Simulation summary

* monoclinic In31AsSe32S16 (space group Cm, No. 8): HSEsol theoretical band gap with spin-orbit coupling 1.89 eV, density 4.23 g/cm³, energy above competing phases 66 meV/atom
* UCrC2 (space group Pnma), (112) surface: DFT (r2SCAN) work function 3.82 eV
* K4ReO4 (space group C2/m), (20-1) surface: DFT (r2SCAN) adsorption energy of OH by r2SCAN -1.46 eV, adsorption energy of OOH by r2SCAN 1.57 eV, adsorption energy of OH less that of OOH by r2SCAN -3.032 eV
* ilmenite-type ZnTiO3: DFT (r2SCAN) depth of the self-trapped hole's level 0.93 eV, hole self-trapping energy 0.26 eV
* Ba2CaTi3O9 (space group P4/mmm), (001) surface: band alignment (HSE06, as a correction to r2SCAN+rVV10) (remark: from the mean of two faces 3.3 eV apart; about 1.8 eV less on a face of like energy; the crystal distorts in a learned potential) barrier for electrons from GaAs by HSE06 at the most stable face 1.91 eV
* L12 Ni3In: DFT (r2SCAN) magnetic moment 0.23 μB/atom
* cubic VFeSb, neutral vanadium vacancy (Vac_V): DFT (r2SCAN) change of the net moment by a vacancy 4.79 μB
* tetragonal CrMn6SnN2 (space group P4/mmm, No. 123): DFT (r2SCAN) volume 13.2 Å³/atom
* GaP: r2SCAN+rVV10 shear modulus 58 GPa, Young's modulus 143 GPa [expt.: shear modulus = 55.3 GPa (isotropic average of measured elastic constants), Young's modulus = 142 GPa]
* tetragonal HfGeO4 (space group I4_1/amd, No. 141), (100)-oriented surface: DFT (r2SCAN) semilocal electron affinity 3.16 eV, semilocal ionisation energy 8.25 eV
* Zr4NbC5 (space group R-3m), neutral C vacancy, C-rich: DFT (r2SCAN) formation energy 0.48 eV
* triclinic Mg4Sn4O11 (space group P1, No. 1), neutral O vacancy (V_O): DFT (r2SCAN) change of the net moment by a vacancy 0.00 μB
* Ti2VRh5 (space group Pbam): DFT (r2SCAN) root-mean-square Fermi velocity 2.97 10⁵ m/s, plasma frequency along a 2.76 eV, plasma frequency along b 3.17 eV, plasma frequency along c 2.80 eV
* orthorhombic CaZn2F6 (space group Pbcn, No. 60): DFT (r2SCAN) volume 12.1 Å³/atom
* rhombohedral Li7NbO6 (space group R3, No. 146): hybrid DFT (HSE06) formation energy -2.22 eV/atom
* rhombohedral BaGdO2 (space group R-3m, No. 166), (0001)-oriented surface: r2SCAN+rVV10 surface energy 0.62 J/m2